Calculated properties

| Compound | Symmetry | System | Functional | Remark | Result | lab value |
|---|---|---|---|---|---|---|
| ordered Ta₀.₅Nb₀.₅ | No. 25 | - | PBEsol | - | formation energy 0.00 eV atom⁻¹ | - |
| Pt2Mo-type VNi₂ | - | +1.2% biaxial strain in the (001) plane | PET-OMAD-S (machine-learned potential) | - | volume 11.2 Å3/atom | unstrained VNi2 (Immm): volume 11.57 Å³/atom (diffraction) |
| Ir₄As₄TeS₃ | No. 146 | - | MACE-MPA-0+D3(BJ) (machine-learned potential) | - | elastic stiffness constant C44 108.9 GPa; Poisson's ratio (Voigt–Reuss–Hill average) 0.275; polycrystalline longitudinal sound velocity 5.489 km/s; polycrystalline transverse sound velocity 3.057 km/s; Debye temperature Θ_D from the average sound velocity 392.8 K | - |
| Zr₄GaB | No. 124 | at 10 GPa | r2SCAN | - | unit-cell parameter a 6.243 Å; c lattice constant 5.281 Å; theoretical density 7.186 g/cm³; mean distance to the closest neighbouring atom 2.592 Å; minimum first-shell coordination distance d_min of Ga 2.640 Å; longest Ga bond length in the first coordination shell 2.810 Å | - |
| CsOsF₆ | No. 166 | +1% uniaxial strain along [1-100] | PBEsol | doubtful | m_e* 4.98 m_e | - |
| CoAuAgSn₂ | No. 156 | no spin | SOGGA | - | volume 18.3 Å3/atom | - |
| Pb₃HgSe₄ | No. 1 | - | GFN1-xTB (tight binding) | doubtful | frequency of the lowest Γ-point optical mode (negative values denote imaginary frequencies) 36.52 1/cm | - |
| TiTaO4 | P2/c | - | N12 | - | net magnetic moment μ 0.17 μB per atom | - |
| La₄In₃ | No. 148 | - | r2SCAN | without LO-TO splitting | highest Γ-point phonon frequency 126 1/cm | - |
| GaAl2N3 | Imm2 | - | TASK | - | m_e* 0.37 m_e | - |
| ordered ZnGa₀.₅Al₀.₅ | No. 12 | - | r2SCAN-L | doubtful: the k-mesh, or the interpolation on it, may be too coarse | near-Fermi-level density of states (DOS, window half-width ≈ 0.2 eV) 0.280 states/eV per atom; average v_F 13.99 10⁵ m/s | - |
| C₁₀H₃Br₂Cl₂IN₂ | No. 1 | at 1 GPa | LDA | - | m_e* 3.52 m_e | - |
| K2NaBi | P63/mmc | - | PBEsol | - | frequency of the lowest Γ-point optical mode (negative values denote imaginary frequencies) 31.87 1/cm | - |
| NiGa4 | P3121 | - | r2SCAN | - | theoretical density 7.027 g/cm³; mean distance to the closest neighbouring atom 2.426 Å; unit-cell parameter a 6.028 Å; c lattice constant 7.607 Å; average Ga-site bond length (first coordination sphere) 2.619 Å | - |
| CuFeBi | No. 129 | - | rVV10 | - | elastic stiffness constant C13 50.32 GPa; elastic stiffness constant C33 75.76 GPa; elastic stiffness constant C44 33.77 GPa; maximum site-projected spin moment 2.579 μB; orbital magnetic moment of the most magnetic element 0.131 μB; Poisson's ratio (Voigt–Reuss–Hill average) 0.308 | - |
| RbSeO₂F | No. 11 | -1.6% biaxial strain in the (001) plane | r2SCAN | - | ΔE vs. the undeformed cell 2.319 meV atom⁻¹; average in-plane stress (σ_xx + σ_yy)/2 (tensile > 0) -0.941 GPa | - |
| C₂H₁₆Ga₉N | No. 4 | - | DD-PBE0 | - | computed E_g^dir 2.847 eV | - |
| Hf₂Ir₂Co₂InSn | No. 115 | - | PET-OMat-S (machine-learned potential) | - | volume 16.8 Å3/atom | - |
| Ba₂LaTaO₆ | No. 14 | +2.25% shear strain between [001] and [010] | r2SCAN | - | mean distance to the closest neighbouring atom 2.181 Å; minimum first-shell coordination distance d_min of Ta 2.000 Å; longest Ta bond length in the first coordination shell 2.013 Å | - |
| Bi6S2Te7 | C2/m | - | r2SCAN+D3(BJ) | - | volume 33.2 Å3/atom | - |
| Sc₆Sn₂O | No. 164 | - | SevenNet-0 (machine-learned potential) | - | formation energy -1.10 eV atom⁻¹ | - |
| CaAu₂GeS₂Se₂ | No. 5 | +1.2% biaxial strain in the (100) plane | HSE06+D3 | - | unit-cell parameter a 10.69 Å; unit cell dimension b 7.169 Å; c lattice constant 6.521 Å; theoretical density 5.986 g/cm³; mean distance to the closest neighbouring atom 2.378 Å; minimum first-shell coordination distance d_min of Au 2.320 Å | - |
| HfAl₂C₂ | No. 156 | - | PBEsol | - | near-Fermi-level density of states (DOS, window half-width ≈ 0.2 eV) 0.413 states/eV per atom | - |
| Ti₂Ta₂Nb₂C₃ | No. 12 | - | PBEsol | - | near-Fermi-level density of states (DOS, window half-width ≈ 0.2 eV) 0.487 states/eV per atom | - |
| NbMoCu₂Al₄ | No. 5 | - | r2SCAN | - | formation energy -0.19 eV atom⁻¹ | - |
| Ca₂ScTaO₆ | No. 225 | - | HSE06 | - | theoretical density 5.193 g/cm³; mean distance to the closest neighbouring atom 2.143 Å; unit-cell parameter a 8.011 Å; mean Ta-site bond distance (CN = 6) 1.960 Å | - |
| D019 WIr₃ | No. 194 | +0.8% biaxial strain in the (11-20) plane | r2SCAN | - | near-Fermi-level density of states (DOS, window half-width ≈ 0.2 eV) 0.526 states/eV per atom; ΔE vs. the undeformed cell 4.459 meV atom⁻¹; average in-plane stress (σ_xx + σ_yy)/2 (tensile > 0) 6.047 GPa | - |
| WPd₇ | No. 139 | at 3 GPa | PBEsol | - | near-Fermi-level density of states (DOS, window half-width ≈ 0.2 eV) 0.724 states/eV per atom | - |
| MgZnGaAl2 | I4mm | - | r2SCAN | - | volume 18.0 Å3/atom | - |
| Hf5ZrGa2O2 | Amm2 | - | PBEsol | - | volume 16.0 Å3/atom | - |
| Y2NiZn | P21/m | -1.6% uniaxial strain along [001] | r2SCAN | - | near-Fermi-level density of states (DOS, window half-width ≈ 0.2 eV) 0.808 states/eV per atom; ΔE vs. the undeformed cell 0.495 meV atom⁻¹; uniaxial tensile stress (negative in compression) -0.493 GPa | - |
| La₂InO₂ | No. 139 | +0.8% biaxial strain in the (001) plane | r2SCAN+SOC | - | volume 24.5 Å3/atom | - |